According to r²SCAN, orthorhombic Mg5BeNiO8 (No. 71) has a mean atomic volume of 9.1 Å3/atom.
According to r²SCAN, the (10-11) facet of hexagonal UHg2 (No. 191) (9.8 Å slab) has a DOS within ~0.2 eV of E_F of 0.923 states/eV per atom, a spin polarisation near the Fermi level of 19.33 % and a maximum local spin moment of 2.371 μB.
At the HSE06 level, the (010) surface of InGaPAs (Pmm2) (18.3 Å film) shows a surface energy σ of 0.64 J m⁻².
At the r²SCAN level, MnRuIrGe (F-43m) shows a magnetization M of 1.01 μ_B/atom.
At the vdW-DF-cx level, the (11-20) surface of AlB2-type BaGa2 (P6/mmm) (8.7 Å film) shows a work function of 2.48 eV.
At the r²SCAN level, trigonal MnNi3Ga2 (No. 164) shows an a of 4.069 Å, a unit-cell parameter c of 5.028 Å, a density of 8.533 g/cc, an avg. NN distance r_NN of 2.455 Å and a min. internuclear distance of 2.425 Å.
At the PBEsol level, tetragonal CaMg8Rh4 (No. 139) shows an arithmetic mean of the Voigt and Reuss shear moduli of 34.68 GPa, an E_Hill of 90.57 GPa, an elastic constant C11 of 150.0 GPa, an elastic constant C12 of 36.55 GPa, an elastic constant C13 of 42.57 GPa and an elastic constant C33 of 156.7 GPa.
According to SCAN+rVV10, the (100) surface of CoNiCu (P4/nmm) (4.9 Å film) has a work function of 4.44 eV.
According to r2SCAN+rVV10, the neutral titanium vacancy in tetragonal TiPd3Zn2 (No. 123) (24-atom cell, μ_i = μ_i(pure element)) (remark: doubtful: it includes the strain energy of another functional's geometry) has an E_form of 2.47 eV.
According to r²SCAN, the (100) facet of tetragonal CaZrIr2Al (No. 119) (6.3 Å slab) has a surface energy σ of 1.48 J m⁻².
At the BEEF-vdW level, neutral antisite indium on the hafnium sublattice (site 1 of 2) in rhombohedral CuInHf2O6 (No. 146) (supercell of 40 atoms) shows a calculated largest spacing between adjacent energy levels near the Fermi level of 1.412 eV and a calculated energy separation between the highest filled and lowest empty states of 0.000 eV.
At the PBEsol level, Pd5ZnSe (P4/mmm) shows an a of 3.929 Å and a unit-cell parameter c of 6.910 Å. In experiments on it, a = 3.936, c = 6.913 Å (single crystal, 100 K, single-crystal synchrotron X-ray diffraction).